Computed values

Si, sheet by revTPSS → calculated band gap 0.00 eV
brookite (TiO2) by r²SCAN → calculated band gap 2.72 eV; vs experiment: band gap = 3.2 eV (brookite, direct)
ordered Ga0.875Al0.125P0.25As0.75 [R3, rhombohedral], under biaxial strain of +2.4% in the (0001) plane by PBE+D3(BJ) → calculated band gap 0.00 eV
SnCdO3 [Cm, monoclinic], under biaxial strain of +2% in the (100) plane by HSE06@PBE → calculated band gap 1.69 eV; vs experiment: unstrained SnCdO3 (Pnma): band gap = 3.0 eV (powder)
SnZnNa2O4 [P1, triclinic] by r2SCAN0 → calculated band gap 4.18 eV
Re2O4Cl5 [P1] by r2SCAN+rVV10 → calculated band gap 1.14 eV
NiFeSi2 [Pmn2_1, orthorhombic], under biaxial strain of -4.5% in the (001) plane by PBEsol → calculated band gap 0.20 eV
SnSi5C6 [P3m1, trigonal], under biaxial strain of +1.5% in the (10-10) plane by HSE06@PBE → calculated band gap 1.59 eV
SnGeSe4 [I-4] by PBE → calculated band gap 1.40 eV
Ti2PbBaO6 [Pmm2, orthorhombic], keeping the BaPbZr2O6 lattice by PBEsol → calculated band gap 2.43 eV
ordered W0.5Mo0.5S0.5Te1.5 [P3m1, trigonal], under biaxial strain of -1.2% in the (0001) plane by HSE06 → calculated band gap 0.88 eV
Cu2NiCo3 [Cm, monoclinic], +2% strain along [010], no Poisson relaxation by PBE → calculated band gap 0.00 eV
NbWSe2Te2 [P3m1, trigonal] by PBEsol → calculated band gap 0.00 eV
Mn2BiSbO6 [R3, rhombohedral], opposite spins on successive (0001) layers by PBEsol → calculated band gap 0.33 eV
Ta2PtP3F3 [Cm, monoclinic] by HSEsol → calculated band gap 0.81 eV
ordered Ga0.5Al1.5O3 [R3, rhombohedral] by GW (G0W0 from PBE) → calculated band gap 6.97 eV; vs experiment: Ga0.5Al1.5O3 (alloy, R-3c): band gap = 7.88 eV (film, XPS energy-loss onset)
Al2TiYO6 [I-42m, tetragonal] by PBE → calculated band gap 0.00 eV
NbNaO3 [R3m, rhombohedral], +1.6% uniaxial strain parallel to [0001] by r²SCAN → calculated band gap 2.99 eV; vs experiment: unstrained NbNaO3 (perovskite, Pbcm): band gap = 3.3 eV
ordered Ge1.5Si1.5N4 [Pm, monoclinic], under biaxial strain of +3% in the (100) plane by r²SCAN → calculated band gap 2.91 eV
Cu2SrO2 [I4_1/amd, tetragonal], (001) in-plane biaxial strain of +3%, no out-of-plane cell relaxation by LDA → calculated band gap 1.87 eV; vs experiment: unstrained Cu2SrO2 (tetragonal, I41/amd): band gap = 3.3 eV (direct)
Li2VSe2 [P-4m2], P-4m2 order with 33% unlike pairs by PBEsol → calculated band gap 0.00 eV
PtCo2Si6 [P-3m1] by rev-vdW-DF2 → calculated band gap 0.00 eV
TiSr2N2Br2 [I4/mmm, tetragonal], +1.6% strain along [001], no Poisson relaxation by PBE → calculated band gap 0.17 eV
NbMnP2 [P-3m1, trigonal], keeping the MnVP2 lattice by PBEsol → calculated band gap 0.00 eV